- Ag3Cu2 (space group I4/mmm, #139): r2SCAN E_form 0.06 eV atom⁻¹
- FeIrGa (space group P-62m, #189), (10-10)-oriented surface, d_slab = 4.1 Å: HSE06 (remark: doubtful: it includes the strain energy of another functional's geometry) surface energy γ 1.98 J/m2
- Rh3Ni2Pt2 (space group Cmcm, #63): r2SCAN (remark: doubtful) volume 13.5 Å3/atom
- α-TeVO4 (space group P21/c), (001) surface, 6.0 Å film: optPBE-vdW ionization potential (IP) 4.72 eV
- TaIrSi (space group Pnma, #62): LDA calculated E_gap 0.00 eV
- Fe3Co4NiB4 (space group Cmm2, #35), Ag_Fe center (next to 4 B, 8 Co, 1 Fe and 2 Ni), on 1 of 9 sublattice sites: PBEsol electronic density of states near the Fermi level (within about 0.4 eV) 0.890 states/eV per atom, spin polarisation in the vicinity of the Fermi level -34.90 %, net magnetic moment of the simulation cell (spin only) 25.05 μB, maximum local spin moment 1.996 μB
- Ba3AuAg3, (100)-oriented film, around 11 Å in thickness, indices relative to the ordered structure's axes, outermost Ag exchanged for Cd: r2SCAN electron work function 2.43 eV
- Y4AlS3 (space group Cmmm), neutral Y interstitial, 32-atom cell: HISS electronic density of states near the Fermi level (within about 0.4 eV) 0.319 states/eV per atom
- ZrSnS4 (space group Pmc2_1, #26), two-dimensional (2D) nanosheet, N = 2 layers: PET-OMAD-S+D3(BJ) (machine-learned potential) cleavage energy E_cl 0.58 J/m2
- NaAlSe2 (space group I4/mcm): PBEsol volume 22.3 Å3/atom; vs measured: NaAlSe2 (C2/c): volume = 24.88 Å³/atom (diffraction)
- ordered K0.5Rb0.5AgO2 (space group Amm2, #38): PBEsol VRH shear modulus G 13.85 GPa, VRH Young's modulus 36.27 GPa, maximum zone-centre vibrational frequency of the computational cell 591.5 cm⁻¹, mixing enthalpy with respect to Cmcm RbAgO2 and Cmcm KAgO2 4.387 meV/atom, ν_VRH 0.309, polycrystalline P-wave velocity 3.454 km s⁻¹
- Bi3PS3 (space group P2_1/m, #11), Sb_S center (site 2 of 3), on 1 of 12 sublattice sites: HSE06 calculated HOMO-LUMO energy gap ΔE_HL 0.000 eV
- Ir7Rh (space group Fm-3m, #225), Pt_Ir center (next to 10 Ir and 2 Rh), on 1 of 28 sublattice sites: r2SCAN electronic density of states near the Fermi level (within about 0.4 eV) 0.957 states/eV per atom
- Mo3S5Se (space group P3m1, #156), neutral Mo_S center (site 3 of 5), 36-site supercell: HSE06 calculated width of the largest electronic gap close to E_F 0.419 eV, calculated HOMO-LUMO energy gap ΔE_HL 0.419 eV, net magnetic moment of the simulation cell (spin only) 2 μB, maximum local spin moment 2.161 μB
- Cr2SbTe6 (space group P-31m), (11-20) surface, 10.5 Å film: PBEsol (remark: not the ground state) average nearest-neighbor distance ⟨d_NN⟩ 2.628 Å, geometric slab thickness excluding atomic radii 9.447 Å, minimum nearest-neighbour distance 2.530 Å
- RuCoNi (space group Pmm2, #25): PBEsol electronic density of states near the Fermi level (within about 0.2 eV) 1.292 states/eV per atom, spin polarisation in the vicinity of the Fermi level -28.63 %, maximum local spin moment 1.590 μB
- ScAuIn (space group P-62m), (10-10) surface, 4.4 Å film: HSE06 calculated E_gap 0.00 eV
- Y3Pd3Ag2 (space group P63/mcm): r2SCAN volume 21.5 Å3/atom
- TiTa2Ru4Al (space group R-3m, #166), (11-20)-oriented surface, d_slab = 6.5 Å: r²SCAN+SOC (remark: doubtful: it includes the strain energy of another functional's geometry) surface energy γ 2.70 J/m2
- NaPb4B3N6 (space group Im-3m): SCAN electronic density of states near the Fermi level (within about 0.4 eV) 0.097 states/eV per atom
- ordered Mg0.5Zn0.5S (space group P3m1, #156), Cu_Mg center, on 1 of 9 sublattice sites: r2SCAN unit-cell edge length a 3.882 Å, lattice parameter c 6.382 Å, average distance from the impurity site to the 4 nearest atoms 2.302 Å, per-atom volume change ΔV/V_0 -1.235 %
- CaCoMnGe2 (space group I-4m2), (100) surface, 3.9 Å film: HSEsol total magnetic moment per atom 1.20 μB/atom
- SrPbO2 (space group P4/mmm): LDA (remark: doubtful: it includes the strain energy of another functional's geometry) mixing enthalpy with respect to Fm-3m SrO and Fm-3m PbO -46.30 meV/atom
- alpha-tellurium dioxide (space group P4_12_12, #92), (101)-oriented surface, d_slab = 8.1 Å: PBEsol ionization potential (IP) 6.06 eV